Calculated properties

Within HSE06, antifluorite Li2Te (space group Fm-3m, No. 225) is found to have a calculated energy band gap of 3.2 eV.
Hg2Mg2SSe3 (space group P3m1, No. 156) was studied in r2SCAN, where its hole effective mass (harmonic mean over directions) equals 0.219 mₑ.
Within PBEsol, SrLa2O2F4 (space group I4/mmm) (remark: doubtful) is found to have a hole effective mass (harmonic mean over directions) of 4.219 mₑ.
Within RPA@r2SCAN, AlNiRhTi (space group F-43m, No. 216) is found to have an E_f of -0.8 eV/atom.
Within LDA, LaRbO2 (space group R3m, No. 160) is found to have a calculated energy band gap of 3.6 eV.
CuHfSi2 (space group P4/nmm, No. 129) (+2.4% biaxial strain in the (001) plane) was studied in PET-OMat-S (machine-learned potential), where its wavenumber of the lowest-lying optical phonon at the Brillouin zone centre (negative if imaginary) equals 94.15 cm-1.
Within MACE-MPA-0+D3(BJ) (machine-learned potential), ilmenite-type MgGeO3 (space group R-3) (-3% biaxial strain in the (10-10) plane) is found to have a V/N of 9 A^3/atom. Measurements on unstrained MgGeO3 (R-3) find a volume of 9.67 Å³/atom (diffraction).
Within PBEsol, Y2BiO2 (space group I4/mmm) (+1.2% biaxial strain in the (100) plane) is found to have a DOS near EF (about ±0.2 eV) of 0.120 states/eV per atom, a strain energy per atom of 1.548 meV atom⁻¹ and an average of the two in-plane principal stresses (tension taken as positive) of 1.180 GPa.
Cd2Pb3SeTe4 (space group R-3m, No. 166) was studied in PBEsol, where its calculated energy band gap equals 0.0 eV.
Within HSE06, Si2CN4 (space group Aea2, No. 41) (+2.4% uniaxial strain along [100], other dimensions held) is found to have a calculated energy band gap of 5.8 eV.
Within r2SCAN, Hf2SbS (space group R3m) is found to have an in-plane ρλ product of 12.62 10⁻¹⁶ Ω m² and a product of resistivity and electron mean free path along the c direction of 11.67 10⁻¹⁶ Ω m².
Within r2SCAN, Ba2As (space group I4/mmm, No. 139) (+3% biaxial strain in the (100) plane) is found to have a V/N of 40 A^3/atom. Experiment gives unstrained Ba2As (I4/mmm) a volume of 38.07 Å³/atom (diffraction).
Within BEEF-vdW, Ca2AuCu3 (space group Cm) (remark: doubtful: it includes the strain energy of another functional's geometry) is found to have an E_f of -0.3 eV/atom.
Within HSE06, BiSr4TeSBr (space group I-4m2, No. 119) is found to have an E_f of -1.8 eV/atom.
Within MS2, Pd2Fe4Nb5Ti (space group I4/mmm, No. 139) (remark: doubtful: it includes the strain energy of another functional's geometry) is found to have a ΔH_mix relative to Ti3Fe2Pd (P4/mmm) and Nb3Fe2Pd (P4/mmm) of -24.35 meV atom⁻¹.
Within HSE06, SiC (space group Imm2, No. 44) (at 5 GPa) is found to have a calculated energy band gap of 1.2 eV. Measurements on SiC (3C) at ambient pressure find a band gap of 2.3 eV (indirect; same value listed for 0 K and room temperature).